* Sb-doped Si(001) with +1% applied strain in H ambient (Δμ_H = −0.04 eV): DFT-r2SCAN specific surface energy 0.300 J/m², distance to the nearest phase transition 0.14 eV, ΔE_seg -1.09 eV
* Ag3Te2 (P4/nmm), compare: mixture: LDA against the same mixture formation energy with respect to competing phases (LDA) 64 meV/atom
* Tl2Sn2TeS2 (R-3m): HSE06+D3 average volume per atom 27.6 A^3/atom
* double perovskite Ba2ScTaO6 (Fm-3m): an optimally tuned hybrid with spin-orbit coupling theoretical bandgap energy 5.15 eV [experiment: band gap = 4.66 eV (powder, diffuse reflectance)]
* WS2 (dopant: Ta, doping density: 10^20.7/cm³, growth: 400 °C at anion share 0): r2SCAN (remark: in holes, at the solubility limit) log10 of the doping limit per cubic centimeter 20.19
* CuSc2PS2 (R3m): DFT-r2SCAN ρ_calc 3.74 g/cm3, E_hull (compound itself excluded from the hull) 72 meV/atom, cohesion energy 5.09 eV/atom
* NaYGa2Br6 (P21/c): DFT-r2SCAN ρ_calc 3.92 g/cm3, E_hull (compound itself excluded from the hull) 77 meV/atom, cohesion energy 3.32 eV/atom
* β-strontium dibromide (Fm-3m): r2SCAN+rVV10 average volume per atom 33.1 A^3/atom [experiment: SrBr2 (P4/n): volume = 32.08 Å³/atom (diffraction)]
* LaIrAs (I41md), (101) slab: r2SCAN+rVV10 surface energy 1.42 J/m²
* Mg3Pt4Zn (P4/mmm): DFT-r2SCAN ρ_calc 12.61 g/cm3, cohesion energy 4.51 eV/atom, DOS at the Fermi level 0.204 per eV per atom
* CaDyNi4 (F-43m): DFT-r2SCAN average volume per atom 14.8 A^3/atom
* Lu2O2Te (P-3m1): DFT-r2SCAN average volume per atom 17.8 A^3/atom
* Ba-doped Al9Ga11In16N36 layer with a thickness of 30 nm: HSE06 with charge correction Et − Ev 1.177 eV
* four-coordinate N next to Nb in the HfO2 layer of a HfO2 (5 nm)/SiO2 (3 nm) stack: DFT-HSE06 binding energy E_bind 0.807 eV
* Ba2ScAgSi2 (P-4m2), (001) slab: r2SCAN+rVV10 surface energy 0.36 J/m²
* BaFeO3 (R3m): DFT-r2SCAN ΔEf -2.26 eV/atom